Computed values

compound	symmetry	system	method	remark	result	measured
MnZn	Pm-3m	-	DFT (PBE)	not the ground state	theoretical density 7.447 g/cm³; average nearest-neighbor distance 2.593 Å; a 2.994 Å; ⟨d⟩ from the Mn site to its 8 NNs 2.593 Å	a = 3.07 Å (diffraction)
24R-SiC	-	-	GFN1-xTB (tight binding)	-	calculated smallest valence-to-conduction band gap at the same k-point 2.834 eV	SiC (cubic, F-43m): smallest direct gap = 6.0 eV (300 K)
LaRu<sub>3</sub>SiSb	P-6m2	uniaxial strain ∥ [1-100]: +1.6%	SCAN	-	calculated E<sub>g</sub> 0.00 eV	-
PtPdSi2	Pmn21	-	CHGNet 0.3.0 (machine-learned potential)	-	atomic volume 15.3 Å^3/atom	-
SiGe	Pm	uniaxial strain ∥ [010]: -1.6%	DFT (PBE)	-	calculated smallest valence-to-conduction band gap at the same k-point 0.283 eV	-
spinel Hf<sub>3</sub>N<sub>4</sub>	-	-	DFT (LDA)	doubtful	atomic volume 12.7 Å^3/atom	Hf3N4 (I-43d): volume = 10.75 Å³/atom (diffraction)
SnSi<sub>5</sub>C<sub>6</sub>	P3m1	-	r2SCAN+SOC	-	electron effective mass 0.47 m_0	-
La<sub>2</sub>RuAlO<sub>6</sub>	P4/mmm	-	DFT (LDA)	-	atomic volume 11.1 Å^3/atom	-
CrTaN<sub>2</sub>	P4/mmm	nonmagnetic calculation	DFT (PBEsol)	doubtful: it includes the strain energy of another functional's geometry	E − E(FM start) 493.2 meV per Cr atom	-
BSb	-	sheet	DFT (LDA)	-	E<sub>vac</sub> − E<sub>CBM</sub> 4.39 eV	-
ScNbO<sub>4</sub>	P-4m2	at 6 GPa	DFT (PBE)	-	hole effective mass (harmonic mean over directions) 1.283 m_0	-
CdO	Fm-3m	-	r2SCAN+D3(BJ)	-	theoretical density 8.183 g/cm³; average nearest-neighbor distance 2.353 Å; a 4.706 Å; ⟨d⟩ from the Cd site to its 2 NNs 2.353 Å	density = 8.2386 g/cm³ (monteponite, X-ray), a = 4.689 Å (298 K)
Sn3SeTe2	P-3m1	-	PET-OMAD-S (machine-learned potential)	-	minimum optical phonon frequency ω<sub>min</sub> at the Γ point (imaginary modes negative) 31.13 cm-1	-
RhPt	R-3m	-	PET-OMat-S (machine-learned potential)	-	atomic volume 14.8 Å^3/atom	-
cubic double perovskite Ba<sub>2</sub>BiSbO<sub>6</sub>	-	-1.2% (001) biaxial strain	PET-OMat-S+D3(BJ) (machine-learned potential)	-	atomic volume 15.7 Å^3/atom	unstrained Ba2BiSbO6 (Fm-3m): volume = 15.79 Å³/atom (diffraction)
Ru2CeSi2	I4/mmm	under biaxial strain of -1% in the (001) plane	DFT (PBEsol)	-	E<sub>strained</sub> − E<sub>unstrained</sub> 3.707 meV/atom; average in-plane normal stress (+ tensile, − compressive) -3.312 GPa	-
WSeTe	P3m1	at 2 GPa	DFT (LDA)	-	electronic density of states at the Fermi level N(E<sub>F</sub>) 0.308 states/eV per atom; mean magnitude of the group velocity on the Fermi surface 3.603 10⁵ m/s	-
MnNi2Cl6	-	sheet	DFT (PBEsol)	-	formation energy from the elements -0.78 eV/atom	-
WMoN2	P3m1	-	DFT (PBE)	-	atomic volume 11.8 Å^3/atom	-
HfZrS<sub>4</sub>	P-4m2	-	DFT (PBEsol)	-	minimum optical phonon frequency ω<sub>min</sub> at the Γ point (imaginary modes negative) -63.37 cm-1	-
MoS<sub>2</sub>	-	sheet	DFT (PBE)	-	DOS within ~0.2 eV of E<sub>F</sub> 0.483 states/eV per atom	-
TaNbS<sub>5</sub>	Pm	-	DFT (r2SCAN)	-	DOS within ~0.2 eV of E<sub>F</sub> 0.539 states/eV per atom	-
Zr<sub>2</sub>Br<sub>5</sub>Cl<sub>3</sub>	P1	-1.2% (010) biaxial strain	DFT (LDA)	doubtful	hole effective mass (harmonic mean over directions) 1.234 m_0	-
ZnSe	Fm-3m	-	r2SCAN+D3(BJ)	-	DOS within ~0.2 eV of E<sub>F</sub> 0.180 states/eV per atom; mean magnitude of the group velocity on the Fermi surface 4.614 10⁵ m/s; Hill shear modulus 44.27 GPa; Hill-averaged Young's modulus 113.2 GPa; relative energy vs. the wurtzite polymorph 291.9 meV/atom; ν<sub>H</sub> 0.278	ZnSe (F-43m): shear modulus = 29.1 GPa, Young's modulus = 70.3 GPa (polycrystal, CVD), Poisson's ratio = 0.28 (polycrystal, CVD)
Sn<sub>2</sub>CGe	R3m	+0.75% (0001) biaxial strain	DFT (LDA)	doubtful	mean magnitude of the group velocity on the Fermi surface 4.433 10⁵ m/s	-
WReS<sub>3</sub>Te	P3m1	-	vdW-DF2	doubtful: it includes the strain energy of another functional's geometry	formation energy from the elements -0.23 eV/atom	-
Mo<sub>3</sub>VS<sub>8</sub>	Imm2	sheared by +3% between the [100] and [001] axes	PBE+D3(BJ)	-	DOS within ~0.4 eV of E<sub>F</sub> 0.244 states/eV per atom; E<sub>strained</sub> − E<sub>unstrained</sub> 4.017 meV/atom; shear stress σ<sub>s</sub> 2.522 GPa	-
CuCd	Pm-3m	on the lattice of CuZn	DFT (PBEsol)	-	calculated E<sub>g</sub> 0.00 eV	-
MgCdZnO<sub>3</sub>	P3m1	+2% (11-20) biaxial strain	SevenNet-0 (machine-learned potential)	-	E<sub>strained</sub> − E<sub>unstrained</sub> 6.499 meV/atom; average in-plane normal stress (+ tensile, − compressive) 4.578 GPa	-
cubic NiAs<sub>2</sub>	-	-	DFT (PBE)	-	DOS within ~0.4 eV of E<sub>F</sub> 0.261 states/eV per atom	-
PtPdNi<sub>2</sub>Si<sub>4</sub>	Pm	-1% (010) biaxial strain	DFT (LDA)	-	longest Pd–neighbour distance in the first coordination sphere 2.826 Å; ε<sub>zz</sub> (z normal to the (010) plane) 1.344 %	-
Fe2Ag4GaSi	R-3m	-	SevenNet-l3i5 (machine-learned potential)	-	C<sub>11</sub> 143.1 GPa; C<sub>12</sub> 105.2 GPa; C<sub>13</sub> 88.67 GPa; C<sub>33</sub> 151.7 GPa; C<sub>44</sub> 6.27 GPa	-